DFT results

formula, space group, system, lab value, functional, remark, result
zinc-blende GaSb, F-43m, "(110) surface, 6.6 Å film", ionisation energy = 4.91 eV ((110) face), HSE, -, valence band maximum below the vacuum level 4.98 eV
Ga4InAlSe3S3, Cm, -, -, LDA, -, E_form -0.68 eV atom⁻¹
ordered PbS0.8Se0.2, R-3m, "(11-20) slab, 4.3 Å film", -, BLYP, -, conduction band minimum below the vacuum level 2.91 eV
trinickel silicide, P4/mmm, "neutral vacancy on the Ni sublattice (V_Ni) (site 2 of 2), under +2% of biaxial strain in the (001) plane, 32-atom cell, Si-rich", -, MACE-MPA-0 (machine-learned potential), -, defect formation enthalpy ΔHf 0.74 eV
NiPdSi2, P21, -, -, GGA-PBE, -, average DOS within approximately ±0.2 eV of the Fermi level 0.320 states/eV per atom
Bi3SbTe6, Pm, "nanosheet, 1 layer", -, r2SCAN+D3(BJ), doubtful, harmonic mean of the directional hole effective masses 0.518 mₑ
Al12AgAu3, Im-3m, -, -, EAM (force field), -, compression modulus 91 GPa
Al2CTe, R3m, "(11-20) slab, 3.6 Å film", -, GGA-PBEsol, -, conduction band minimum below the vacuum level 3.61 eV
Mg2BaP2, P-3m1, "(11-20) slab, 13.2 Å film", -, PET-OMAD-S (machine-learned potential), -, surface energy γ 0.79 J/m^2
SnSr2S4, Ama2, "Cl at the S position (Cl_S) (5-fold site), 6.25% Cl", -, LDA, -, total magnetization of the cell 0.978 Bohr magnetons; maximum site-projected spin moment 0.303 Bohr magnetons
ordered Ge0.5SiSn0.5C, P3m1, -, -, LDA, -, average DOS within approximately ±0.4 eV of the Fermi level 0.135 states/eV per atom
wurtzite InN, P63mc, -, "band gap = 0.7 eV (300 K, direct)", r2SCAN+D3(BJ), doubtful: the gap is so narrow that the bands may be crossed or inverted, calculated E_gap 0.05 eV
AgTi2, I4/mmm, "(101) slab, 11.4 Å film", -, WC, doubtful: it includes the strain energy of another functional's geometry, surface energy γ 2.06 J/m^2
Ge5C, I-4m2, "neutral vacancy on the Ge sublattice (V_Ge) (site 2 of 3), 30-atom cell, Ge-rich", -, SevenNet-l3i5 (machine-learned potential), -, defect formation enthalpy ΔHf 0.44 eV
CoNiSi2, Pmc21, "neutral Si vacancy (next to 4 Co, 2 Ni and 2 Si), 32-atom cell, from the pure elements", -, PET-OMat-S (machine-learned potential), -, defect formation enthalpy ΔHf 2.74 eV
Al2NiRh, P4/mmm, "neutral antisite Ni on the Al sublattice (Ni_Al), 32-atom cell, from the pure elements", -, MACE-MPA-0 (machine-learned potential), -, defect formation enthalpy ΔHf 1.29 eV
HfTaSSe3, Cm, -, -, PBE+D3(BJ), -, "unit-cell parameter a 13.53 Å; b 3.534 Å; c 6.144 Å; theoretical density 7.975 g/cm3; mean NN distance 2.547 Å; ∠(a, c) of the conventional cell 117.0 deg"
SrGa4, I4/mmm, "Cd substituting for Ga (4-fold site), 12.5% Cd", -, GGA-PBEsol, -, unit-cell parameter a 4.400 Å; c 10.87 Å
ordered Cd0.5Zn0.5Ga2O4, F-43m, -, -, PBE0@PBE, -, calculated widest gap in the density of states around EF 4.349 eV; calculated E_gap (HOMO-LUMO) 4.349 eV
C49 titanium disilicide, -, "(001) slab, 8.9 Å film", -, PW91, doubtful: it includes the strain energy of another functional's geometry, surface energy γ 1.53 J/m^2
WNbS3Se, C2/m, "nanosheet, 1 layer", -, vdW-DF2, -, average DOS within approximately ±0.2 eV of the Fermi level 0.595 states/eV per atom
PdPtW, Imm2, "neutral antisite Pd on the W sublattice (Pd_W), under -1.2% of biaxial strain in the (001) plane (on the ordered crystal's own axes), 27-atom cell, from the pure elements", -, r²SCAN, -, defect formation enthalpy ΔHf 0.54 eV
cotunnite-type CaH2, Pnma, "(010) surface, 7.1 Å film", -, GGA-PBEsol, -, calculated lowest direct band-gap energy E_dir 3.127 eV
ZrCeO2S2, R3m, "nanosheet, 1 layer", -, GGA-PBE, doubtful, harmonic mean of the directional hole effective masses 0.692 mₑ
GaAlSb2, Cm, "(010) surface, 11.2 Å film", -, LDA, doubtful: it includes the strain energy of another functional's geometry, surface energy γ 0.56 J/m^2
Cs2NF, -, "(100) film, about 7 Å thick (on the ordered crystal's own axes), with K for the outermost Cs", -, r²SCAN, -, average DOS within approximately ±0.2 eV of the Fermi level 0.808 states/eV per atom
ordered Cd0.5Hg0.5Te, P-4m2, "As at the Te position (As_Te), 1 in 16", -, rev-vdW-DF2, -, substitution energy 1.03 eV
W3S4Se2, Cm, -, -, PET-OMAD-S+D3(BJ) (machine-learned potential), -, compression modulus 76 GPa
6H-cadmium diiodide, P-3m1, "nanosheet, 2 layers", -, LDA, -, conduction band minimum below the vacuum level 4.15 eV
zirconium(III) nitride, P63/mmc, -, ZrN (Fm-3m): volume = 11.99 Å³/atom (diffraction), WC, -, atomic volume 11.9 Å³ per atom
yttrium monoaluminate, R-3c, "(11-20) slab, 5.3 Å film", -, LDA, -, conduction band minimum below the vacuum level 2.47 eV
ordered CuIn0.5Al0.5O2, P2/m, "As at the O position (As_O) (next to 2 Al, 1 Cu and 1 In), 12.5% As", -, LDA, -, unit-cell parameter a 5.451 Å; b 3.115 Å; c 6.228 Å; avg. dopant–NN distance (4 neighbors) 2.454 Å; relative change in mean atomic volume 5.390 %